| crystal | symmetry | case | functional | result | experiment |
|---|---|---|---|---|---|
| Cd2Zn3O5 | No. 166 | - | HSE06 | computed widest gap near the Fermi level 1.696 eV; computed gap between filled and empty levels 1.696 eV | Cd0.4Zn0.6O (alloy, wurtzite, P63mc): optical gap 2.95 eV (direct, electrodeposited polycrystalline film, optical transmission) |
| HP2-SiS2 | - | - | r2SCAN0 | computed widest gap near the Fermi level 4.795 eV; computed gap between filled and empty levels 4.795 eV | - |
| CuInAl4O8 | No. 216 | neutral Cu_In defect, 56-atom cell | HISS | computed widest gap near the Fermi level 1.994 eV; computed gap between filled and empty levels 0.000 eV; net spin moment of the cell 2 μB; largest spin moment on one atom 0.406 μB | - |
| wurtzite CdTe | - | - | HISS | computed widest gap near the Fermi level 1.938 eV; computed gap between filled and empty levels 1.938 eV | CdTe (P63mc): band gap 1.47 eV (film, UV-Vis absorption) |